Compound, Symmetry, Case, Functional, Remark, Result, measured
La8Sb2Te4SeS, C2/m, -, DFT-r2SCAN, -, mean atomic volume 32.7 A^3/atom, -
Na3PuO4, Fmmm, under biaxial strain of +1.2% in the (001) plane, DFT-PBEsol, -, unit-cell parameter a 6.677 Å; lattice parameter b 9.714 Å; c lattice constant 13.08 Å; theoretical density 5.905 g/cc; nearest-neighbor distance averaged over all atoms 2.199 Å; min. Na–1NN distance 2.360 Å, "Na3PuO4 (Fmmm): a = 6.651, b = 9.634, c = 13.303 Å (298 K, diffraction, on the paper's own axes)"
MgZnSe2, P3m1, -, DFT-PBEsol, -, C13 37.14 GPa; C33 96.30 GPa; C44 15.45 GPa; νH 0.344; aggregate compressional wave velocity VP 4.363 km/s; aggregate shear-wave velocity VS 2.127 km/s, -
CoBi2O6, P-31m, -, DFT-HSE06, -, magnetic moment 0.33 μB per atom, -
Mn2AlZn, P4/mmm, -, PET-OMat-S (machine-learned potential), -, C11 235.7 GPa; C12 4.34 GPa; C13 113.9 GPa; C33 137.3 GPa; C44 110.6 GPa, -
Ge5Si4C, Imm2, 5 GPa, BEEF-vdW, -, mean density of states in a window of roughly ±0.2 eV centred on EF 0.047 states/eV per atom, -
CaSbO3, R-3, -, DFT-HSE06, -, mean atomic volume 13.6 A^3/atom, -
Hf2Al, Cmcm, -, DFT-HSE06, -, bulk modulus B0 112 GPa, -
Li2Nb2SeS5, Cm, -, DFT-HSE06, -, computed energy gap 0.30 eV, -
Pt7Ni, Fm-3m, (001)-layered antiferromagnetic order, DFT-PBEsol, -, mean density of states in a window of roughly ±0.4 eV centred on EF 1.557 states/eV per atom; maximum local spin moment 0.612 μ_B; energy with respect to the ferromagnetically initialized state 29.73 meV per Ni atom, -
AlAsSiS, P3m1, under biaxial strain of -1% in the (0001) plane, rev-vdW-DF2, -, computed minimum direct band gap 1.992 eV, -
Ga4P3F3, Cm, -, DFT-r2SCAN, -, E_form -1.37 eV per atom, -
Au8InSn2, C2/m, -0.75% biaxial strain in the (001) plane, DFT-HSE06, -, computed energy gap 0.00 eV, -
Ga2Zr6SO, Fm-3m, -, SevenNet-0 (machine-learned potential), -, lowest q = 0 optical phonon frequency ν_opt (minus sign if imaginary) -76.33 cm^-1, -
C2H8Cl2N4O2Zn, P-1, -, DFT-PBEsol, doubtful, reciprocal of the direction-averaged inverse hole effective mass 5.303 m_e, -
Cr3Si-type Mo3Si, -, "+3% biaxial strain parallel to (001), zero out-of-plane strain", rMS-RPBEl, -, R(589 nm) 60.33 %; n at 589 nm 4.454; extinction coefficient at 589 nm 3.893; n at 193 nm 1.625; extinction coefficient at 193 nm 2.811, -
polar orthorhombic HfO2, Pca2_1, -, PET-OMat-S (machine-learned potential), -, mean atomic volume 11.2 A^3/atom, HfO2 (P21/c): volume 11.53 Å³/atom (diffraction)
InGeP, P3m1, -, DFT-r2SCAN, doubtful, mean atomic volume 21.1 A^3/atom, -
Ca2CrP3, P-1, -, DFT-r2SCAN, -, mean atomic volume 20.5 A^3/atom, -
SrCaB4C4, P4/nbm, -, DFT-r2SCAN, -, mean atomic volume 11.2 A^3/atom, -
Pt8Al, I4/mmm, -1% [001] uniaxial strain, MEAM (force field), -, mean atomic volume 14.8 A^3/atom, -
FePtCu, Imm2, ↑↑↓ spin order, DFT-PBEsol, -, mean density of states in a window of roughly ±0.4 eV centred on EF 0.885 states/eV per atom; spin polarization near EF -6.61 %; maximum local spin moment 2.855 μ_B; ΔE vs. the FM-start solution 150.2 meV per Fe atom, -
Co3Ni4Pt, P2/m, -, PBEsol+DMFT, -, largest screened d-shell local moment in the paramagnetic phase 1.118 μ_B; largest equal-time local magnetic moment of any d shell 1.713 μ_B; quasiparticle mass renormalization 2.526, -
CoPt2Ni, P4/mmm, -, WC, -, mean density of states in a window of roughly ±0.2 eV centred on EF 1.186 states/eV per atom; ⟨vF⟩ 3.353 10⁵ m/s; spin polarization near EF -47.35 %; maximum local spin moment 1.885 μ_B; local orbital moment on the most magnetic species 0.083 μ_B, -